According to hybrid DFT (HSE06), hcp Ru (uniaxially strained by +1.5% along [11-20]) has a volume of 13 Å³/atom. Experimentally, unstrained Ru (P63/mmc) has a volume of 13.57 Å³/atom (diffraction).
At the DFT-LDA level, ordered Mg<sub>0.5</sub>Zn<sub>0.5</sub>S<sub>0.5</sub>Se<sub>0.5</sub> [R3m] shows a volume of 22 Å³/atom.
According to SevenNet-l3i5 (machine-learned potential), YCuOS [R-3m] has a volume of 16 Å³/atom.
According to DFT (PBEsol), CrRh<sub>4</sub> [I4/m] (uniaxially strained by +1% along [100]) has a volume of 13 Å³/atom.
According to PET-MAD-S 1.6 (machine-learned potential), rutile-type ZrO<sub>2</sub> ((001) in-plane biaxial strain of +2%) has a volume of 13 Å³/atom. In experiments on unstrained ZrO2 (P21/c), the volume is 11.72 Å³/atom (diffraction).
According to DFT (r2SCAN), ordered LiBa<sub>0.5</sub>Ca<sub>0.5</sub>As [P-3m1] has a volume of 24 Å³/atom.
According to DFT-LDA, Cu2CdTiS2Se2 [Fmm2] has a volume of 20 Å³/atom.
At the rev-vdW-DF2 level, ordered Sn<sub>0.6</sub>Ge<sub>0.4</sub>S<sub>2</sub> [P-3m1] ((0001) in-plane biaxial strain of -0.8%) shows a volume of 22 Å³/atom.
According to DFT-LDA, SrB<sub>2</sub>C<sub>2</sub> [I4/mcm] has a volume of 11 Å³/atom.
According to PET-OMat-S (machine-learned potential), Al<sub>2</sub>In<sub>2</sub>NPAs<sub>2</sub> [Amm2] has a volume of 22 Å³/atom.
At the hybrid DFT (HSE06) level, Li2HgTe2 [I4/mmm] shows a volume of 30 Å³/atom.
According to SG4, GeSi<sub>8</sub>C [R3m] has a volume of 18 Å³/atom.
According to r2SCAN+D4, Ga3B4P7 [I-4m2] (-1% biaxial strain in the (100) plane) has a volume of 15 Å³/atom.
According to DFT-LDA, SiO<sub>2</sub> [Pna2<sub>1</sub>] has a volume of 14 Å³/atom. When SiO2 (P3221) is measured, the volume is 12.56 Å³/atom (diffraction).
At the SOGGA level, FePt<sub>5</sub> [Cmmm] shows a volume of 14 Å³/atom.
According to r2SCAN+SOC, RbNaHgF6 [P312] has a volume of 19 Å³/atom.